compound, symmetry, system, theory, computed smallest direct gap [eV], experiment
TaNaN2, R-3m, ε_biax = +1.5% in the (0001) plane, AM05, 1.799, -
CdMgSe2, P3m1, -, HSE06 hybrid DFT, 2.258, -
MoWS2Se2, Cm, +1.2% [001] uniaxial strain, DFT (PBE), 1.391, "MoWS2Se2 (alloy, P63/mmc): optical gap 1.74 eV (nanostructure, UV-Vis absorbance)"
In8P3As5, Amm2, "Amm2-type order, 54% pairs of dissimilar atoms", HSE06 hybrid DFT, 0.723, -
ZrAg2BaTe4, Cmm2, "[010] axis strained by +1%, remaining dimensions unchanged", B3LYP, 2.706, -
PbCs2O3, Cmc21, -, HSE06@PBE, 2.793, -
Zn3S2Se, C222, +2.4% [010] uniaxial strain, GLLB-SC, 1.841, -
AlGaCu2O4, P2/m, -, HSE03, 2.786, -